First-principles data

Calculations on rhombohedral Ba3Fe(BO3)3 [R-3] with r²SCAN+U yield an electric field gradient V_zz at Ba of -10.8 ×10²¹ V/m², an EFG asymmetry parameter η at the Ba site of 0.38, an abs(C_Q) for Ba of 61.4 MHz, a frequency of the uppermost Ba NQR line of 31.4 MHz, an electric field gradient V_zz at B of 2.69 ×10²¹ V/m² and an EFG asymmetry parameter η at the B site of 0.14.

With r2SCAN, we obtain for tetragonal Ga2SiSe [I-42d] an electric field gradient V_zz at Ga of -16.2 ×10²¹ V/m², an EFG asymmetry parameter η at the Ga site of 0.45, an abs(C_Q) for Ga of 66.8 MHz, a frequency of the uppermost Ga NQR line of 34.5 MHz, an electric field gradient V_zz at Si of -0.24 ×10²¹ V/m² and an EFG asymmetry parameter η at the Si site of 0.00.

Calculations on cubic K10SrSn12 [I-43m] with r2SCAN yield an electric field gradient V_zz at Sr of 0.00 ×10²¹ V/m², an electric field gradient V_zz at Sn of -9.54 ×10²¹ V/m² and an EFG asymmetry parameter η at the Sn site of 0.90.

Calculations on orthorhombic ZnWO3F2 [Cmcm] with r2SCAN yield an electric field gradient V_zz at Zn of -10.9 ×10²¹ V/m², an EFG asymmetry parameter η at the Zn site of 0.53, an abs(C_Q) for Zn of 32.3 MHz, a frequency of the uppermost Zn NQR line of 9.22 MHz, an electric field gradient V_zz at W of -14.7 ×10²¹ V/m² and an EFG asymmetry parameter η at the W site of 0.83.

With r2SCAN, we obtain for antiperovskite Fe3SnN [Pm-3m] an electric field gradient V_zz at Fe of -4.58 ×10²¹ V/m², an EFG asymmetry parameter η at the Fe site of 0.00, an electric field gradient V_zz at Sn of 0.00 ×10²¹ V/m² and an electric field gradient V_zz at N of 0.00 ×10²¹ V/m².

Calculations on orthorhombic Mg2CoIrGe2 [Ibam] with r2SCAN yield an electric field gradient V_zz at Mg of -1.36 ×10²¹ V/m², an EFG asymmetry parameter η at the Mg site of 0.01, an abs(C_Q) for Mg of 6.56 MHz, a frequency of the uppermost Mg NQR line of 1.97 MHz, an electric field gradient V_zz at Co of -2.23 ×10²¹ V/m² and an EFG asymmetry parameter η at the Co site of 0.65.

Calculations on monoclinic HgGeI4 [C2/m] with r²SCAN+rVV10 yield an electric field gradient V_zz at Ge of 0.60 ×10²¹ V/m², an EFG asymmetry parameter η at the Ge site of 0.10, an abs(C_Q) for Ge of 2.86 MHz and a frequency of the uppermost Ge NQR line of 0.477 MHz.

With r2SCAN, we obtain for T2-phase Ta5GeB2 an electric field gradient V_zz at Ge of 4.30 ×10²¹ V/m², an EFG asymmetry parameter η at the Ge site of 0.00, an abs(C_Q) for Ge of 20.4 MHz, a frequency of the uppermost Ge NQR line of 3.40 MHz, an electric field gradient V_zz at B of 0.74 ×10²¹ V/m² and an EFG asymmetry parameter η at the B site of 0.16.

Calculations on tetragonal BaAl2Te4 [I422] with r²SCAN+rVV10 yield an electric field gradient V_zz at Ba of 3.28 ×10²¹ V/m², an EFG asymmetry parameter η at the Ba site of 0.00, an abs(C_Q) for Ba of 18.7 MHz, a frequency of the uppermost Ba NQR line of 9.37 MHz, an electric field gradient V_zz at Al of 0.35 ×10²¹ V/m² and an EFG asymmetry parameter η at the Al site of 0.43.

With r²SCAN+rVV10, we obtain for tetragonal Rb2KOBr [P4/mmm] an electric field gradient V_zz at Rb of -19.6 ×10²¹ V/m², an EFG asymmetry parameter η at the Rb site of 0.05, an abs(C_Q) for Rb of 63.2 MHz, a frequency of the uppermost Rb NQR line of 31.6 MHz, an electric field gradient V_zz at K of -10.6 ×10²¹ V/m² and an EFG asymmetry parameter η at the K site of 0.00.

Calculations on Ga2MoO4(SeO3)2 [Pnma] with r2SCAN yield an electric field gradient V_zz at Ga of 3.16 ×10²¹ V/m², an EFG asymmetry parameter η at the Ga site of 0.66, an abs(C_Q) for Ga of 13.1 MHz, a frequency of the uppermost Ga NQR line of 6.99 MHz, an electric field gradient V_zz at Mo of -10.7 ×10²¹ V/m² and an EFG asymmetry parameter η at the Mo site of 0.66.

With r2SCAN, we obtain for hexagonal BaGaSi [P-6m2] an electric field gradient V_zz at Ba of -1.90 ×10²¹ V/m², an EFG asymmetry parameter η at the Ba site of 0.00, an abs(C_Q) for Ba of 10.8 MHz, a frequency of the uppermost Ba NQR line of 5.42 MHz, an electric field gradient V_zz at Ga of 0.68 ×10²¹ V/m² and an EFG asymmetry parameter η at the Ga site of 0.00.

With r²SCAN+rVV10, we obtain for Y5PTe5 [C2/m] an electric field gradient V_zz at P of 2.56 ×10²¹ V/m² and an EFG asymmetry parameter η at the P site of 0.21.

Calculations on BN [Fmm2] with r²SCAN+rVV10 yield an electric field gradient V_zz at B of 2.93 ×10²¹ V/m², an EFG asymmetry parameter η at the B site of 0.00, an abs(C_Q) for B of 2.87 MHz, a frequency of the uppermost B NQR line of 1.44 MHz, an electric field gradient V_zz at N of -0.21 ×10²¹ V/m² and an EFG asymmetry parameter η at the N site of 0.05. Experimentally, BN (P63/mmc) has a quadrupole coupling of 2.922 MHz (for B, for ¹¹B, at room temperature, by nuclear quadrupole resonance, on a flake about 30 nm thick).

With r2SCAN, we obtain for tetragonal Sr2Ag3Al4Si [P-4m2] an electric field gradient V_zz at Sr of 2.93 ×10²¹ V/m², an EFG asymmetry parameter η at the Sr site of 0.83, an abs(C_Q) for Sr of 21.6 MHz, a frequency of the uppermost Sr NQR line of 3.39 MHz, an electric field gradient V_zz at Si of -3.15 ×10²¹ V/m² and an EFG asymmetry parameter η at the Si site of 0.00.

With r²SCAN+rVV10, we obtain for orthorhombic La2NiBi [Pnma] an electric field gradient V_zz at Ni of -11.4 ×10²¹ V/m², an EFG asymmetry parameter η at the Ni site of 0.97, an abs(C_Q) for Ni of 44.7 MHz, a frequency of the uppermost Ni NQR line of 25.6 MHz, an electric field gradient V_zz at Bi of -11.6 ×10²¹ V/m² and an EFG asymmetry parameter η at the Bi site of 0.59.

With r²SCAN+rVV10, we obtain for rhombohedral TlIn2AcBr6 [R3] an electric field gradient V_zz at Tl of 4.30 ×10²¹ V/m², an EFG asymmetry parameter η at the Tl site of 0.00, an electric field gradient V_zz at Ac of 16.2 ×10²¹ V/m² and an EFG asymmetry parameter η at the Ac site of 0.00.

Calculations on monoclinic La3Ga5NbO14 [C2] with r2SCAN yield an electric field gradient V_zz at Nb of -7.51 ×10²¹ V/m², an EFG asymmetry parameter η at the Nb site of 0.82, an abs(C_Q) for Nb of 58.1 MHz and a frequency of the uppermost Nb NQR line of 9.14 MHz.

With r²SCAN+U, we obtain for monoclinic Sr2NpPuO6 [P21/c] an electric field gradient V_zz at Sr of -5.84 ×10²¹ V/m², an EFG asymmetry parameter η at the Sr site of 0.40, an abs(C_Q) for Sr of 43.0 MHz and a frequency of the uppermost Sr NQR line of 7.08 MHz.

With r²SCAN+rVV10, we obtain for cubic MgSe [Pm-3n] an electric field gradient V_zz at Mg of -1.24 ×10²¹ V/m², an EFG asymmetry parameter η at the Mg site of 0.00, an abs(C_Q) for Mg of 5.95 MHz, a frequency of the uppermost Mg NQR line of 1.79 MHz, an electric field gradient V_zz at Se of -3.02 ×10²¹ V/m² and an EFG asymmetry parameter η at the Se site of 0.00.

Calculations on hexagonal Mg2Zn3Sn [P63/mmc] with r2SCAN yield an electric field gradient V_zz at Mg of 0.52 ×10²¹ V/m², an EFG asymmetry parameter η at the Mg site of 0.00, an abs(C_Q) for Mg of 2.51 MHz, a frequency of the uppermost Mg NQR line of 0.753 MHz, an electric field gradient V_zz at Zn of 7.60 ×10²¹ V/m² and an EFG asymmetry parameter η at the Zn site of 0.21.

With r²SCAN+U+rVV10, we obtain for cubic C3H3MnNaO6 [P213] an electric field gradient V_zz at Na of 0.79 ×10²¹ V/m², an EFG asymmetry parameter η at the Na site of 0.00, an abs(C_Q) for Na of 1.99 MHz, a frequency of the uppermost Na NQR line of 0.996 MHz, an electric field gradient V_zz at Mn of 0.91 ×10²¹ V/m² and an EFG asymmetry parameter η at the Mn site of 0.00.

Calculations on orthorhombic FeIrSi [Pnma] with r2SCAN yield an electric field gradient V_zz at Fe of -4.89 ×10²¹ V/m², an EFG asymmetry parameter η at the Fe site of 0.65, an electric field gradient V_zz at Si of 2.76 ×10²¹ V/m² and an EFG asymmetry parameter η at the Si site of 0.42.

Calculations on monoclinic Zr5N2 [C2/c] with r2SCAN yield an electric field gradient V_zz at N of 0.67 ×10²¹ V/m², an EFG asymmetry parameter η at the N site of 0.25, an abs(C_Q) for N of 0.329 MHz and a frequency of the uppermost N NQR line of 0.267 MHz.